Formula & Symmetry & Method & Volume [Å³ per atom] & experiment \\
\hline
CdGa2O4 & R3m & PBEsol & 11.9 & - \\
Na2TaNbO6 & R3 & PBEsol & 11.9 & - \\
TaTi3 & Fm-3m & PBE & 17.4 & - \\
Ba6SiGeO10 & I-42m & MACE-MPA-0 (machine-learned potential) & 17.9 & - \\
MoReS4 & Cm & LDA & 16.6 & - \\
ordered Mg0.5Zn0.5Se & P63mc & PBE & 25.2 & - \\
ordered Li9Si3.5Ge0.5 & P3m1 & PW91 & 15.3 & - \\
NbAs2 & C2/m & MACE-MPA-0 (machine-learned potential) & 18.1 & volume = 18.01 Å³/atom (295 K, diffraction) \\
zinc blende InSb & F-43m & PBEsol & 34.7 & volume = 33.85 Å³/atom (diffraction) \\
alpha-Sc & - & PBE & 24.6 & volume = 25.00 Å³/atom (diffraction) \\
fluorite-type AuGa2 & - & MACE-MPA-0 (machine-learned potential) & 19.9 & volume = 18.57 Å³/atom (diffraction) \\
MgAl5 & P2/m & PBEsol & 17.1 & - \\
CuAu-ordered GaP0.5As0.5 & - & LDA & 20.9 & - \\
zinc-blende CdSe & F-43m & PBE & 29.6 & CdSe (P63mc): volume = 28.05 Å³/atom (diffraction) \\
Ti3VO8 & C2/m & PBEsol & 10.2 & - \\
ZnAl2Se4 & I-4 & SevenNet-0 (machine-learned potential) & 25.0 & volume = 23.58 Å³/atom (diffraction) \\
HfZr2Ti5N4 & Amm2 & PBEsol & 13.3 & - \\
ordered Mg0.4Zn0.6O & C2/m & MACE-MPA-0+D3(BJ) (machine-learned potential) & 9.7 & - \\
ZrO2 & Pnma & rigid-ion Morse (force field) & 22.0 & ZrO2 (P21/c): volume = 11.74 Å³/atom (diffraction) \\
normal spinel MgAl2O4 & - & LDA & 9.3 & volume = 9.45 Å³/atom (diffraction) \\
InGa2PAs2 & Imm2 & GFN1-xTB (tight binding) & 24.0 & - \\
TaNbAsP & Pc & PBEsol & 16.3 & - \\
ordered GeS0.25Te0.75 & Pm & r²SCAN+rVV10 & 26.1 & - \\
thortveitite-type In2Si2O7 & - & PBEsol+D3(BJ) & 12.0 & volume = 11.89 Å³/atom (300 K, diffraction) \\
Hf2ZrSe3Te3 & Cm & PBE+D3(BJ) & 26.8 & - \\
ordered Mg0.75Zn0.25O & Pm-3m & r2SCAN & 9.4 & - \\
Li2Ga2SeS3 & Cm & PBEsol & 20.6 & - \\
wurtzite GaP & P63mc & PBE & 20.9 & GaP (F-43m): volume = 20.24 Å³/atom (diffraction) \\
ordered In0.5Ga0.5N & Cm & PBEsol & 13.3 & - \\
Ni2Al5 & R-3m & PET-OMat-S (machine-learned potential) & 14.2 & - \\
FeNiB & Ima2 & MACE-MPA-0 (machine-learned potential) & 8.9 & - \\
Co4Pt3Cu5 & Pmm2 & PET-OMat-S (machine-learned potential) & 12.7 & - \\